Calculated properties

NNb in Fm-3m was studied in r²SCAN, where its transverse speed of sound in a polycrystal equals 3.933 km/s and its elastic Debye temperature equals 595.0 K. Experiment gives it a Debye temperature of 363 K (calorimetric, heat capacity). Experiment gives NNb (hexagonal epsilon-NNb, P63/mmc) a transverse speed of sound of 4.91 km/s (ceramic, 300 K, ultrasonic interferometry).

beta-Sn3N4 in P63/m was studied in MACE-MPA-0 (machine-learned potential), where its transverse speed of sound in a polycrystal equals 2.528 km/s and its elastic Debye temperature equals 329.4 K.

Within PBEsol, Cu3NbS2Te2 in Cmm2 is found to have a transverse speed of sound in a polycrystal of 2.177 km/s and an elastic Debye temperature of 254.5 K.

Within LDA, wurtzite AlP in P63mc is found to have a transverse speed of sound in a polycrystal of 4.454 km/s and an elastic Debye temperature of 543.6 K. In the lab, AlP (F-43m) shows a Debye temperature of 687 K (300 K).

InGaAl2O6 in R32 (R32 order with 100% unlike pairs) was studied in SevenNet-0 (machine-learned potential), where its transverse speed of sound in a polycrystal equals 3.704 km/s and its elastic Debye temperature equals 570.4 K.

Br2HKMg in Pmmm was studied in LDA, where its transverse speed of sound in a polycrystal equals 2.407 km/s and its elastic Debye temperature equals 284.7 K.

O4TaY in P21 was studied in PBEsol, where its transverse speed of sound in a polycrystal equals 3.321 km/s and its elastic Debye temperature equals 485.0 K.

Within PBEsol, RuRhNiAl in F-43m is found to have a transverse speed of sound in a polycrystal of 3.109 km/s and an elastic Debye temperature of 445.3 K.

Within rVV10, Te2W in Pa-3 is found to have a transverse speed of sound in a polycrystal of 2.152 km/s and an elastic Debye temperature of 242.1 K. In the lab, Te2W (Pmn21) shows a Debye temperature of 134 K (from the heat capacity).

cubic O3W was studied in BLYP, where its transverse speed of sound in a polycrystal equals 4.216 km/s and its elastic Debye temperature equals 575.4 K. Measurements on O3W (phase not stated) find a Debye temperature of 380 K (1 to 55 K, calorimetric, heat capacity).

GeSiTa2 in Pmmm was studied in PBEsol, where its transverse speed of sound in a polycrystal equals 2.580 km/s and its elastic Debye temperature equals 341.5 K.

NaP4ScZn4 in P2/m was studied in r²SCAN, where its transverse speed of sound in a polycrystal equals 3.450 km/s and its elastic Debye temperature equals 436.4 K.

ScTaO4 in Cmmm was studied in PBEsol, where its transverse speed of sound in a polycrystal equals 3.748 km/s and its elastic Debye temperature equals 546.7 K.

YSc3InN5 in Cmcm was studied in PET-OMat-S (machine-learned potential), where its transverse speed of sound in a polycrystal equals 4.654 km/s and its elastic Debye temperature equals 660.3 K.

BeCuN in P21/c was studied in PBEsol, where its transverse speed of sound in a polycrystal equals 3.087 km/s and its elastic Debye temperature equals 481.2 K.

Ti2NbN3 in Cmmm was studied in MACE-MPA-0 (machine-learned potential), where its transverse speed of sound in a polycrystal equals 4.550 km/s and its elastic Debye temperature equals 700.7 K.

willemite-II N4Si3 was studied in CHGNet 0.3.0 (machine-learned potential), where its transverse speed of sound in a polycrystal equals 6.008 km/s and its elastic Debye temperature equals 931.3 K. In the lab, N4Si3 (amorphous) shows a Debye temperature of 985 K. In the lab, N4Si3 (phase not stated) shows a transverse speed of sound of 6.25 km/s (ceramic).

CdMgS4Zn2 in Pm was studied in PBEsol, where its transverse speed of sound in a polycrystal equals 2.489 km/s and its elastic Debye temperature equals 299.9 K.

Within r²SCAN, wurtzite BeSe is found to have a transverse speed of sound in a polycrystal of 3.626 km/s and an elastic Debye temperature of 462.0 K.

B1 GaN was studied in PBEsol, where its transverse speed of sound in a polycrystal equals 4.565 km/s and its elastic Debye temperature equals 713.1 K. In the lab, GaN (P63mc) shows a transverse speed of sound of 4.444 km/s (single crystal, average of measured single-crystal elastic constants). In the lab, GaN (wurtzite, P63mc) shows a Debye temperature of 600 K.

Within r²SCAN, Al3Cu in C2/m is found to have a transverse speed of sound in a polycrystal of 3.343 km/s and an elastic Debye temperature of 454.6 K.

Al in Fm-3m was studied in PBE, where its transverse speed of sound in a polycrystal equals 3.648 km/s and its elastic Debye temperature equals 479.0 K. Experiment gives Al (Fm-3m) a transverse speed of sound of 3.04 km/s (298 K) and a Debye temperature of 398 K (representative value).

Within GFN1-xTB (tight binding), Ge5Si4Sn in I-4 is found to have a transverse speed of sound in a polycrystal of 2.966 km/s and an elastic Debye temperature of 342.4 K.

Within PBEsol, CSi13 in R3 is found to have a transverse speed of sound in a polycrystal of 5.275 km/s and an elastic Debye temperature of 661.0 K.